An iron dopant on a nickel site (Fe_Ni) in NiZnAl4 (No. 97) (1 in 4) was studied in DFT-PBEsol, where its substitution energy equals 0.55 eV.
Within DFT-PBE, LiMgAg2 (P4/mmm) is found to have a density of states within about 0.4 eV of the Fermi level of 0.344 states/eV per atom and a highest zone-centre vibration of the computed cell of 314.9 cm⁻¹.
Within optB86b-vdW, a neutral Al vacancy (site 2 of 3) in ScAl3O6 (R3) (40-atom cell) is found to have a net spin moment of the cell of 3 μB and a largest spin moment on one atom of 0.293 μB.
An atomically thin sheet of WSSe (No. 164) (3 layers) was studied in DFT-HSE06, where its calculated band gap equals 1.43 eV. When WSSe (P3m1) is measured, the optical gap is 1.9 eV (film, 1 layer, 0 K, photoluminescence).
An atomically thin sheet of β-lead monoxide (No. 57) (1 layer) was studied in PBE+D3, where its cleavage energy equals 0.33 J/m2.
A neutral antimony-on-indium antisite defect (Sb_In) in ordered In0.5Al0.5As0.5Sb0.5 (No. 156) (36-atom cell) was studied in DFT-HSE06 (remark: doubtful: the step to a band edge, which was taken from another method's bands, may not hold here), where its calculated widest gap near the Fermi level equals 1.036 eV and its calculated gap between filled and empty levels equals 1.036 eV.
Within RPBE, HfTiN2 (P4/mmm) is found to have a density of states within about 0.2 eV of the Fermi level of 0.395 states/eV per atom and a mean Fermi velocity of 7.617 10⁵ m/s.
A slab model of the (001) surface of TiSi2 (titanium disilicide) (about 9 Å thick, with Ta for the outermost Ti) was studied in DFT-PBE, where its work function equals 4.17 eV.
Within PBE+D3(BJ), a (110) slab of zinc blende aluminium antimonide (19.5 Å film) is found to have an ionization energy of 4.79 eV. Measurements on it find an ionisation energy of 5.15 eV (single crystal, (110) face, photoelectric threshold).
BN (boron nitride) (No. 187) was studied in rVV10, where its volume equals 9.1 Å³/atom. In experiments on BN (F-43m), the volume is 5.91 Å³/atom (diffraction).
A scandium dopant on a tin site (Sc_Sn) in SnOS (No. 198) (1 in 8) was studied in revTPSS (remark: doubtful: it includes the strain energy of another functional's geometry), where its substitution energy equals -3.31 eV.
A selenium dopant on an arsenic site (Se_As) in Ga3AsSb2 (No. 119) (20% Se) was studied in DFT-PBE, where its calculated gap between filled and empty levels equals 0.000 eV.
TiGeSb (No. 129) was studied in DFT-PBEsol, where its lattice constant a equals 3.675 Å and its lattice constant c equals 8.146 Å. Experiment gives it a = 3.702, c = 8.214 Å (295 K, diffraction).
Within DFT (LDA), an iodine dopant on a sulfur site (I_S) in 3R-tantalum carbosulfide (1 in 14) (remark: doubtful: it includes the strain energy of another functional's geometry) is found to have a substitution energy of 0.93 eV.
TiMoAl4 (No. 12) was studied in DFT-r2SCAN, where its calculated band gap equals 0.00 eV.
Within DFT (LDA), Fe2O3 (iron sesquioxide) (No. 167) is found to have a lattice constant a of 4.664 Å and a lattice constant c of 13.13 Å.